Compound & Space group & observed & Functional & Minimum vertical QP gap in eigenvalue-only self-consistent GW with fixed W (evGW0) [eV] \\
\hline
KP$_4$N$_7$ & Pnma, #62 & - & evGW0 from r²SCAN & 6.55 \\
Mg$_2$HfTiO$_6$ & R3, #146 & - & evGW0 from PBE & 6.83 \\
LiF·2H$_2$O & P4$_2$/m, #84 & - & evGW0 from r²SCAN & 11.05 \\
(H$_3$O)Ca(HSO$_4$)$_3$ & R3c, #161 & - & evGW0 from r²SCAN & 10.15 \\
InSiSe3 & R-3 & - & evGW0 from r²SCAN & 2.39 \\
ordered Cs$_{0.25}$Rb$_{0.75}$Cl & P4/mmm, #123 & - & evGW0 from r²SCAN & 8.73 \\
lithium gallate & Pna2$_1$, #33 & band gap = 5.6 eV (orthorhombic) & evGW0 from PBE & 6.21 \\
BeSiN2 & Pmc21 & - & evGW0 from r²SCAN & 8.04 \\
H$_2$SiO$_2$ & P4$_1$2$_1$2, #92 & - & evGW0 from r²SCAN & 11.49 \\
Na7NbSiSe8 & P1 & - & evGW0 from r²SCAN & 3.61 \\
RuPSe & P2$_1$/c, #14 & - & evGW0 from PBE & 1.75 \\
sodium hydrosulfide & R3m, #160 & - & evGW0 from r²SCAN & 6.12 \\
KVMoO$_6$ & Pnma, #62 & - & evGW0 from r²SCAN & 5.62 \\
lithium metaborate & P4$_1$2$_1$2, #92 & LiBO2 (P21/c): optical gap = 7.56 eV (vacuum-UV transmission cutoff) & evGW0 from r²SCAN & 11.53 \\
NaH$_2$P$_3$O$_6$F$_6$ & P1, #1 & - & evGW0 from r²SCAN & 10.95 \\
RbInH$_2$ & Cmcm, #63 & - & evGW0 from PBE & 1.98 \\